When 51R-carborundum (space group R3m) is calculated with PBEsol, the theoretical band gap is 1.9 eV. When SiC (4H, P63mc) is measured, the band gap is 3.26 eV (300 K).

We ran r2SCAN on AlO$_6$Pb$_2$Ta (space group Pmm2) and found that its theoretical band gap is 1.9 eV.

We ran PBEsol on Al$_2$NP (space group R3m) (+2% strain along the [1$\bar{1}$00] axis, no transverse cell relaxation) (remark: without LO-TO splitting) and found that its highest zone-center phonon frequency is 633 cm⁻¹.

When InAl4GaN6 (space group P3m1) is calculated with GW (G₀W₀@PBE), the theoretical band gap is 2.8 eV.

We ran PBE on AsNb$_2$P$_3$ (space group Cm) (-2.25% strain along the [001] axis, no transverse cell relaxation) and found that its mean distance to the nearest neighbour is 2.497 Å, its shortest distance from P to its first shell of neighbours is 2.319 Å and its longest distance from P to its first shell of neighbours is 2.984 Å.

We ran r2SCAN on Al$_4$Mo$_3$Ti$_3$ (space group Amm2) (sheared by +1.12% between the [001] and [100] axes) and found that its density of states within about 0.2 eV of the Fermi level is 0.368 states/eV per atom.

We ran PBE+D3(BJ) on STeW (space group P$\bar{6}$m2) (under uniaxial strain of +2.4% in the [11$\bar{2}$0] direction) and found that its volume is 21 Å³ per atom.

When HfSSe (space group P2/m) is calculated with r2SCAN+rVV10 (remark: doubtful: it includes the strain energy of another functional's geometry), the formation energy is -1.7 eV per atom.

We ran PBE on Sr2HfPbO6 (space group I4/m) (remark: doubtful) and found that its hole mass (harmonic mean over directions) is 3.120 m_e.

When Ru$_2$TiW (space group P4/mmm) is calculated with PBEsol, the formation energy is -0.3 eV per atom.

We ran LDA on AuCuGe$_2$ (space group P$\bar{3}$m1) ((10$\bar{1}$0) plane strained biaxially by +2%) and found that its density of states within about 0.2 eV of the Fermi level is 0.373 states/eV per atom and its mean Fermi velocity is 9.634 10⁵ m/s.

When fluorite-type cobalt disilicide (pressurized to 3 GPa) is calculated with r2SCAN, the volume is 12 Å³ per atom. When CoSi2 (Fm-3m) at ambient pressure is measured, the volume is 12.87 Å³/atom (diffraction).

When In3GaAlSb5 (space group P1, no. 1) (Cm-ordered, unlike-pair fraction 42%) is calculated with PET-OMat-S (machine-learned potential), the volume is 34 Å³ per atom.

We ran SevenNet-l3i5 (machine-learned potential) on Co$_4$NbTi (space group F$\bar{4}$3m) ((001) plane strained biaxially by +0.75%) and found that its volume is 13 Å³ per atom.

When BrMg$_2$P (space group P3m1) ((0001) plane strained biaxially by -2.4%) is calculated with HSE06@PBE, the theoretical smallest direct gap is 2.442 eV.

When LiSe$_2$V (space group R$\bar{3}$m) (pressurized to 4 GPa) is calculated with PBEsol, the volume is 17 Å³ per atom.

We ran PET-OMAD-S+D3(BJ) (machine-learned potential) on YGa2Al2N5 (space group Cm) (remark: without LO-TO splitting) and found that its highest zone-center phonon frequency is 730 cm⁻¹.

We ran LDA on alpha-titanium and found that its volume is 16 Å³ per atom. When Ti (P63/mmc) is measured, the volume is 17.66 Å³/atom (diffraction).

We ran r2SCAN on Ru2CoPtSi8 (space group R-3m) and found that its density of states within about 0.4 eV of the Fermi level is 0.391 states/eV per atom.

When CdHgCo4O8 (space group F-43m) is calculated with PBE, the density is 7.366 g/cm³, the mean distance to the nearest neighbour is 1.977 Å, the lattice constant a is 8.482 Å and the mean distance from the Hg site to its 4 nearest neighbours is 2.184 Å.

When Ni4SiGe3 (space group Pm) (+2% biaxial strain in the (001) plane) is calculated with r2SCAN, the density of states within about 0.2 eV of the Fermi level is 0.279 states/eV per atom.

When wurtzite zinc(II) oxide (under uniaxial strain of -1.2% in the [0001] direction) is calculated with HSEsol, the theoretical smallest direct gap is 2.337 eV. As measured, unstrained ZnO (wurtzite, P63mc) has a band gap of 3.4 eV (300 K).

When AlMg$_6$Sn (space group P$\bar{6}$m2) is calculated with LDA, the density of states within about 0.2 eV of the Fermi level is 0.353 states/eV per atom.

We ran r2SCAN+rVV10 on Ga$_3$In$_3$N$_4$Sb$_2$ (space group Cm) ((100) plane strained biaxially by +3%) (remark: doubtful) and found that its energy relative to the unstrained cell is 11.03 meV/atom.